Simulation summary

Q: What does MACE-MPA-0 (machine-learned potential) give for HfPt7Si8 (Pm)?
A: The E_form is -0.64 eV per atom.

Q: What does PET-MAD-S 1.6 (machine-learned potential) give for 4Hc-tantalum(IV) selenide (remark: doubtful: it includes the strain energy of another functional's geometry)?
A: The E_form is -0.93 eV per atom.

Task: estimate the PET-OMAD-S (machine-learned potential) result for MoNb2CN2 (P3m1).
Answer: E_form -0.73 eV per atom

Q: What does r²SCAN+rVV10 give for the tantalum niobium phosphide TaNb2P3 (P2/m) (remark: doubtful: it includes the strain energy of another functional's geometry)?
A: The E_form is -0.66 eV per atom.

Task: estimate the DFT-PBEsol result for the iron palladium nickel boride Fe2PdNiB2 (Cm).
Answer: E_form -0.20 eV per atom

Task: estimate the PBE+D3(BJ) result for HgZnBiI (P3m1).
Answer: E_form -0.11 eV per atom

Q: What does DFT (r2SCAN) give for a sheet of YNbSe6 (remark: doubtful: it includes the strain energy of another functional's geometry)?
A: The E_form is -0.97 eV per atom.

Task: estimate the DFT (r2SCAN) result for Pb3GeSe4 (P4/mmm).
Answer: E_form -0.50 eV per atom

Task: estimate the DFT (r2SCAN) result for the strontium hafnium tin oxide Sr2HfSnO6 (I4/m) (remark: doubtful: it includes the strain energy of another functional's geometry).
Answer: E_form -3.07 eV per atom

Q: What does PET-OMat-S (machine-learned potential) give for intermetallic W7Ta (C2/m)?
A: The E_form is -0.05 eV per atom.

Q: What does DFT (LDA) give for the lead tin titanium oxide Pb3SnTi2O9 (Pm) (remark: doubtful: it includes the strain energy of another functional's geometry)?
A: The E_form is -2.30 eV per atom.

Task: estimate the DFT (LDA) result for MgSnO2 (P4mm) (remark: doubtful: it includes the strain energy of another functional's geometry).
Answer: E_form -2.00 eV per atom

Q: What does DFT-PBE give for intermetallic Tm4CoGa6Al6 (Im-3m)?
A: The E_form is -0.49 eV per atom.

Task: estimate the PBEsol+D3 result for LiZn4PBi2 (P4/mmm) (remark: doubtful: it includes the strain energy of another functional's geometry).
Answer: E_form 0.12 eV per atom

Task: estimate the DFT-PBE result for Al2PN (R3m).
Answer: E_form -0.67 eV per atom

Task: estimate the DFT-PBE result for a free-standing 2D crystal of Nb3Se2S4.
Answer: E_form -1.00 eV per atom

Task: estimate the DFT (LDA) result for the cadmium indium gallium selenide CdInGaSe4 (P222).
Answer: E_form -0.54 eV per atom

Task: estimate the rev-vdW-DF2 result for the tin zinc sulfide SnZnS2 (P4mm).
Answer: E_form -0.41 eV per atom

Task: estimate the DFT (r2SCAN) result for LiAgAu2I8 (P-1) (remark: doubtful: it includes the strain energy of another functional's geometry).
Answer: E_form -0.49 eV per atom

Q: What does DFT-PBE give for Pb3C2Ge (I-4m2) (remark: doubtful: it includes the strain energy of another functional's geometry)?
A: The E_form is 0.79 eV per atom.

Task: estimate the DFT (r2SCAN) result for ZrSn3Se5Te3 (P3m1) (remark: doubtful: it includes the strain energy of another functional's geometry).
Answer: E_form -0.56 eV per atom

Q: What does DFT-PBE give for intermetallic HgSnBi2 (R3m)?
A: The E_form is 0.09 eV per atom.

Q: What does DFT-PBEsol give for the palladium silicide Pd3Si2 (P-6m2)?
A: The E_form is -0.43 eV per atom.

Task: estimate the DFT (LDA) result for InCu3O2 (Cmme) (remark: doubtful: it includes the strain energy of another functional's geometry).
Answer: E_form -0.47 eV per atom

Q: What does DFT (LDA) give for the lead zinc sulfide PbZnS2 (P-6m2)?
A: The E_form is -0.36 eV per atom.

Task: estimate the DFT-PBEsol result for Li4In3GaSe8 (R3m) (remark: doubtful: it includes the strain energy of another functional's geometry).
Answer: E_form -0.76 eV per atom

Task: estimate the MACE-MPA-0 (machine-learned potential) result for InSbO2Te2 (Cmmm).
Answer: E_form -0.74 eV per atom

Q: What does DFT (LDA) give for InAl3O6 (R3) (remark: doubtful: it includes the strain energy of another functional's geometry)?
A: The E_form is -3.00 eV per atom.

Task: estimate the DFT-PBE result for HfNi4As2 (P42/mnm).
Answer: E_form -0.49 eV per atom

Task: estimate the MACE-MPA-0 (machine-learned potential) result for GaIn2P2As (P3m1).
Answer: E_form -0.28 eV per atom

Measurements on LiCoO2 (R-3m) find a formation enthalpy of -679.6 kJ/mol (powder, 300 K).
Q: What does DFT (r2SCAN) give for LiCoO2 (P63mc) (remark: doubtful: it includes the strain energy of another functional's geometry)?
A: The E_form is -1.77 eV per atom.

Task: estimate the SevenNet-l3i5 (machine-learned potential) result for Nb2Re2S3Se5 (P3m1) (remark: doubtful: it includes the strain energy of another functional's geometry).
Answer: E_form -0.49 eV per atom